1. Ta2NiAs in P21/m, -1% biaxial strain in the (100) plane: PBEsol cell volume per atom 14.9 Å³ per atom
2. Ag3AuIn8 in #89: r²SCAN+SOC DOS near E_F (about ±0.4 eV) 0.346 states/eV per atom
3. LiLa2AuO2S2 in P-4m2: GW (G0W0 from HSE06) calculated smallest direct gap 2.828 eV
4. AgCoF4 in Cmmm: PBEsol magnetic moment per atom 0.00 μ_B/atom
5. Ir4BSi in #12: r²SCAN mean Ir-site bond distance (CN = 10) 2.631 angstrom
6. LuCo in #166: PBEsol (remark: without LO-TO splitting) maximum zone-center phonon frequency (no LO-TO splitting) 194 1/cm
7. Fe2Sb3 in R-3c, +0.75% biaxial strain in the (0001) plane: PBEsol calculated energy band gap 0.00 eV
8. Zr2VSb in #123: WC calculated energy band gap 0.00 eV
9. LiAgIn2Se4 in #82: MACE-MPA-0 (machine-learned potential) cell volume per atom 28.0 Å³ per atom
10. FeIr3 in #221, on the lattice of UIr3: r²SCAN+SOC DOS near E_F (about ±0.2 eV) 1.071 states/eV per atom, maximum site-projected spin moment 3.482 Bohr magnetons, largest orbital moment magnitude on any atom 0.092 Bohr magnetons
11. Cs2InH5 in #123: HSE06 calculated energy band gap 2.51 eV
12. MoPt3Co2 in #187: EAM (force field) Voigt–Reuss–Hill shear modulus 50.30 GPa, modulus of elasticity (Hill average) 140.8 GPa, single-crystal elastic constant C11 326.1 GPa, single-crystal elastic constant C12 224.5 GPa, single-crystal elastic constant C13 173.5 GPa, single-crystal elastic constant C33 314.8 GPa
13. NiWSb2 in #194: mBEEF cell volume per atom 18.1 Å³ per atom
14. Au2Cu in Cmcm: optB88-vdW DOS near E_F (about ±0.4 eV) 0.275 states/eV per atom
15. Ga4Al3As7 in #5, C2 order with 48% unlike pairs: SevenNet-0+D3(BJ) (machine-learned potential) E − E(C2 order, 62% unlike pairs) 2.843 meV atom⁻¹
16. CaAgSe2 in #123: WC DOS near E_F (about ±0.2 eV) 0.362 states/eV per atom, average electron speed at the Fermi level 6.275 10⁵ m/s, Voigt–Reuss–Hill shear modulus 21.78 GPa, modulus of elasticity (Hill average) 58.77 GPa, single-crystal elastic constant C11 103.4 GPa, single-crystal elastic constant C12 70.58 GPa
17. TaNb2Si6 in I212121, I212121 order with 33% unlike pairs: HSE06 DOS near E_F (about ±0.4 eV) 0.255 states/eV per atom
18. VMnIrRh in #47, +4.5% biaxial strain in the (001) plane: LDA DOS near E_F (about ±0.2 eV) 0.898 states/eV per atom, average electron speed at the Fermi level 4.110 10⁵ m/s, spin polarization near the Fermi level -16.00 %, maximum site-projected spin moment 1.784 Bohr magnetons, magnetocrystalline anisotropy energy (positive for an easy axis) -0.183 meV atom⁻¹, M_orb for the most magnetic atomic species 0.023 Bohr magnetons
19. Nb3VAu2 in #1: PET-OMAD-S (machine-learned potential) cell volume per atom 16.5 Å³ per atom
20. TiMnPt2 in #123: PET-OMat-S (machine-learned potential) cell volume per atom 14.3 Å³ per atom
21. C9H9ClN2O2 in P-1, +2.4% biaxial strain in the (001) plane: r²SCAN+D3(BJ) unit cell dimension a 7.121 angstrom, cell length b 7.454 angstrom, c 9.105 angstrom, theoretical density 1.559 g/cc, mean nearest-neighbor separation 1.197 angstrom, minimum first-shell distance around Cl 1.748 angstrom; vs measured: C9H9ClN2O2 (P-1): a = 7.162, b = 7.417, c = 9.469 Å (298 K, X-ray diffraction, on the paper's own axes)
22. MnPt4Zn in #123: PBEsol (remark: not the ground state) lowest q = 0 optical phonon frequency ν_opt (minus sign if imaginary) 54.10 1/cm
23. ordered Ta0.25Nb1.75N in #156: r²SCAN ΔE_f -0.92 eV atom⁻¹
24. Ca2Ir3Sn in #166: r²SCAN ΔE_f -0.53 eV atom⁻¹